Calculated properties

NiRh2Cu (P4mm) / r2SCAN / atomic volume: 12.5 Å^3/atom
RbHTeOF4 (C2/c) / r2SCAN / atomic volume: 16.5 Å^3/atom
CuSO3 (C2/m) / r2SCAN+rVV10 / atomic volume: 13.2 Å^3/atom
C9H9ClO (Fdd2) / r2SCAN+rVV10 / atomic volume: 9.8 Å^3/atom
ordered NaIn0.5Al0.5S2 (I-4) / r2SCAN+rVV10 / atomic volume: 23.9 Å^3/atom
Pd8GaGe2 (C2/m) / r2SCAN / atomic volume: 15.1 Å^3/atom
NiPtAl2 (Fm-3m) / r2SCAN / atomic volume: 13.2 Å^3/atom
LaNbPO (P4/nmm) / r2SCAN / atomic volume: 18.9 Å^3/atom
Na5Li3Ti5O14 (P1) / r2SCAN / atomic volume: 10.6 Å^3/atom
Sr2Pt2Al3 (C2/m) / r2SCAN / atomic volume: 22.2 Å^3/atom
SrPtAl6 (P4/mmm) / r2SCAN / atomic volume: 20.0 Å^3/atom
Y2RhIr (P4/mmm) / r2SCAN / atomic volume: 19.9 Å^3/atom
K2Er2HfSe6 (C2/m) / r2SCAN+rVV10 / atomic volume: 29.0 Å^3/atom
Ti4Mo2Al3 (C2/m) / r2SCAN / atomic volume: 16.0 Å^3/atom
YNb2O5N (P1) / r2SCAN / atomic volume: 12.2 Å^3/atom
Ga2Sn (P63/mmc) / r2SCAN / atomic volume: 21.1 Å^3/atom
Y2WMoC3 (Cm) / r2SCAN / atomic volume: 14.9 Å^3/atom
NiPd3 (Pm-3m) / r2SCAN / atomic volume: 14.0 Å^3/atom
Ni2Co(PO4)2 (P21) / r2SCAN+U / atomic volume: 10.9 Å^3/atom
Pd2Si (P4/nmm) / r2SCAN / atomic volume: 14.6 Å^3/atom [expt.: Pd2Si (P-62m): volume = 13.94 Å³/atom (diffraction)]
BiMn3(BO3)4 (C2) / r2SCAN+U / atomic volume: 10.3 Å^3/atom
Cu8In3Sn (R3m) / r2SCAN / atomic volume: 14.8 Å^3/atom
Tl2BrF3 (C2/m) / r2SCAN+rVV10 / atomic volume: 21.5 Å^3/atom
RbK2TaTe4 (I-42m) / r2SCAN+rVV10 / atomic volume: 39.1 Å^3/atom